| formula | space group | system | theory | remark | result | measured |
|---|---|---|---|---|---|---|
| MgBC | P-6m2, no. 187 | - | PET-OMAD-S (machine-learned potential) | - | E_f -0.02 eV atom⁻¹ | - |
| Ru2Ni3Si10 | Immm | - | GGA-PBEsol | - | DOS within ~0.4 eV of EF 0.297 states/eV per atom | - |
| lead cadmium telluride (PbCdTe2) | R-3m, no. 166 | (11-20) face, t_film = 6.5 Å | LDA | - | electron affinity χ 4.75 eV | - |
| indium gallium antimonide (InGa4Sb5) | Cm, no. 8 | Al substitutional on Ga (Al_Ga) (site 2 of 4), sublattice concentration 1/12 | PBEsol+D3(BJ) | doubtful: it includes the strain energy of another functional's geometry | energy of substitution 0.06 eV | - |
| Co6Pd | C2/m | - | GGA-PBE | - | average volume per atom 11.7 A^3/atom | - |
| SbAs4 | C2/m, no. 12 | neutral Sb monovacancy (V_Sb), 30-atom simulation cell | GGA-PBE | - | average nearest-neighbor outward relaxation at the defect site -0.134 Å; max. displacement of host atoms 0.377 Å | - |
| AuCu3Sn4 | P-3m1 | - | MACE-MPA-0 (machine-learned potential) | - | bulk modulus B0 71 GPa | - |
| GaSe | P-6m2 | sheet, 3 layers | r2SCAN+rVV10 | - | VBM depth below vacuum 5.57 eV | GaSe (P-6m2): ionisation energy = 5.4 eV (ultraviolet photoemission in ultrahigh vacuum) |
| tantalum tungsten carbide (Ta4WC5) | I4/m, no. 87 | (100) face, t_film = 14.1 Å | GGA-PBE | - | average nearest-neighbor distance ⟨dNN⟩ 2.130 Å; slab thickness between the outermost nuclei 13.51 Å; minimum atomic pair distance r_min 2.031 Å | - |
| Ga2Te5 (digallium pentatelluride) | I4/m, no. 87 | Ge substitutional on Ga (Ge_Ga), sublattice concentration 1/8 | GGA-PBEsol | - | theoretical gap between the highest occupied and lowest unoccupied levels 0.000 eV | - |
| half-Heusler ZrPdSn (110) | - | t_film = 11.2 Å | MACE-MPA-0+D3(BJ) (machine-learned potential) | - | γ_surf 1.88 J m-2 | - |
| B2NP (11-20) | P3m1, no. 156 | t_film = 7.2 Å | GGA-PBE | - | VBM depth below vacuum 4.93 eV | - |
| Ni-Al compound Ni3Al4 | C2/m, no. 12 | (001) face, t_film = 4.6 Å | LDA | - | DOS within ~0.2 eV of EF 0.594 states/eV per atom | - |
| Pd-Ag compound PdAg3 | I4/mmm, no. 139 | (100) face, t_film = 8.2 Å | GGA-PBEsol | doubtful: it includes the strain energy of another functional's geometry | γ_surf 1.27 J m-2 | - |
| Ni2AsBi (11-20) | P-6m2, no. 187 | t_film = 5.7 Å | GGA-PBEsol | - | work function 4.55 eV | - |
| Pb2SSe | R-3m | neutral Se-on-Pb antisite, 28-atom cell | GGA-PBE | - | theoretical largest gap near EF 0.519 eV; theoretical gap between the highest occupied and lowest unoccupied levels 0.519 eV | undoped PbS0.5Se0.5 (alloy, Fm-3m): band gap = 0.33 eV (300 K) |
| CaMnSi | P4/nmm | (100) surface, 3.9 Å film | GGA-PBE | - | work function 2.67 eV | - |
| Ga2Al2GeO8 (001) | C2/m, no. 12 | t_film = 15.2 Å | GGA-PBE | - | electron affinity χ 5.23 eV | - |
| Ag12Sn3Sb | Pmm2 | Mg substituting for Ag (site 3 of 8), 8.33% Mg | r²SCAN | - | DOS within ~0.4 eV of EF 0.242 states/eV per atom | - |
| CsVBr3 | P63/mmc | (11-20) surface, 7.5 Å film | GGA-PBEsol | not the ground state | average nearest-neighbor distance ⟨dNN⟩ 2.772 Å; slab thickness between the outermost nuclei 6.963 Å; minimum atomic pair distance r_min 2.549 Å | - |
| TiSSe | P-3m1, no. 164 | neutral Se monovacancy (V_Se), 24-atom simulation cell | PBE+D3(BJ) | doubtful | DOS within ~0.4 eV of EF 0.427 states/eV per atom | - |
| copper gallium iodide (CuGaI4) | C2/m, no. 12 | - | LDA | - | average volume per atom 29.8 A^3/atom | CuGaI4 (I-4): volume = 35.91 Å³/atom (diffraction) |
| ruthenium iridium oxide (Ru3IrO8) | Pmmm, no. 47 | - | GGA-PBE | - | E_f -0.97 eV atom⁻¹ | - |
| GeSi5C5Sn | Cm | neutral Si vacancy (site 5 of 5), 36-atom cell, from the pure elements | GGA-PBEsol | doubtful | formation energy -0.33 eV | - |
| 1T-hafnium diselenide | - | 2D form, 2L | HSE06@PBE | - | theoretical lowest direct band-gap energy E_dir 2.373 eV | bulk HfSe2 (1T, P-3m1): smallest direct gap = 2.02 eV (reflectivity) |
| potassium sodium aluminum arsenide (K2NaAlAs2) | Ibam, no. 72 | - | CHGNet 0.3.0 (machine-learned potential) | - | average volume per atom 29.4 A^3/atom | - |
| WGeSi | Cm, no. 8 | Bi substitutional on Ge (Bi_Ge) (next to 1 Ge, 4 Si and 5 W), Bi doping level: 16.7% | GGA-PBEsol | - | DOS within ~0.4 eV of EF 0.273 states/eV per atom | - |
| Al4P3As | I-42m, no. 121 | Sn substitutional on As (Sn_As), biaxial ε∥ = -0.5% on (001), doping level 1/4 | r²SCAN | doubtful | total magnetic moment per cell 0.333 Bohr magnetons; largest on-site spin moment 0.133 Bohr magnetons | - |
| FeB-type TiSi | Pnma | neutral Si vacancy, 32-atom cell | GGA-PBE | - | DOS within ~0.4 eV of EF 0.575 states/eV per atom | - |
| orthorhombic antimony triselenide | - | neutral Sb monovacancy (V_Sb) (6-fold site), 40-atom host supercell, Sb-rich regime | PBE+D3 | doubtful: it includes the strain energy of another functional's geometry | formation energy 2.73 eV | - |
| Cd3TeSSe | Cm, no. 8 | - | Stillinger-Weber (force field) | - | aggregate shear-wave velocity VS 2.259 km/s; elastic Debye temperature θD 244.5 K | - |
| Mn-Fe compound MnFe3 | C2/m, no. 12 | - | PET-OMat-S (machine-learned potential) | - | bulk modulus B0 94 GPa | - |